DFT results

Cd₃HgTe₄ (P-43m, cubic) by HSE06 -> calculated band gap 1.06 eV [measured: Cd0.75Hg0.25Te (alloy, F-43m): optical gap = 1.15 eV (film, electrodeposited as x = 0.72, annealed at 300 C with Hg loss, optical absorption)]
Ho3Pd3Ga8 (Immm), (123) surface by r2SCAN -> surface energy 1.27 J/m2
NaSrAs (P-62m) by r2SCAN -> volume 27.1 Å³/atom [measured: volume = 27.04 Å³/atom (diffraction)]
Ti₂CS (P6₃/mmc, hexagonal) by r2SCAN -> formation energy -1.43 eV/atom
MoIn₂O₆ (P321, trigonal), (01-11)-oriented surface by r2SCAN+rVV10 -> surface energy 1.20 J/m2
Ag₃Cu₇ (P4/mmm, tetragonal) by r2SCAN+rVV10 -> mean ε2 of the transitions between bands from 800 to 2500 nm 8.9, mean absorption of a small sphere in water from 700 to 1350 nm 1.1 μm² per μm³, mean absorption of a small sphere in water from 400 to 700 nm 29.5 μm² per μm³
Al₂CoHf (Cmcm, orthorhombic), (010)-oriented surface, ISPIN = 1 by r2SCAN -> work function 3.47 eV
Li2CoSiO4 (Pna21) by r2SCAN+U -> largest longitudinal piezoelectric strain coefficient 8.2 pC/N, largest longitudinal piezoelectric stress coefficient 0.90 C/m², largest transverse coefficient e31,f of a clamped film 0.72 C/m², hydrostatic piezoelectric coefficient 0.9 pC/N, least principal strain coefficient in a field along the polar axis -4.1 pC/N, largest piezoelectric shear coefficient 10.6 pC/N
HgSn(BO3)2 (R-3) by r2SCANh -> volume 10.9 Å³/atom
stillwellite-type lead borophosphate, (21-30)-oriented surface by r2SCAN -> surface energy 0.61 J/m2
Zr₄SiC₂ (P6₃/mmc, hexagonal) by r2SCAN -> formation energy -0.77 eV/atom
InZnAgTe₃ (Cc, monoclinic) by r2SCAN+rVV10 -> formation energy -0.38 eV/atom
ZnGaAsS (R3m), (11-20) surface by r2SCAN+rVV10 -> surface energy 0.74 J/m2
BiSc3Te2 (R-3m) by r2SCAN, at 300 K with vibrations -> volume at 300 K with vibrations by r2SCAN 26.57 Å³ per atom
Sc4Ga4O11 (P1) by r2SCAN+rVV10 -> density 5.32 g/cm³, energy above competing phases 158 meV/atom, cohesive energy 6.02 eV/atom
Ca3Ti2O7 (Cmc21), (010) surface by r2SCAN+rVV10 (remark: perhaps lowered by a distortion) -> surface energy 1.16 J/m2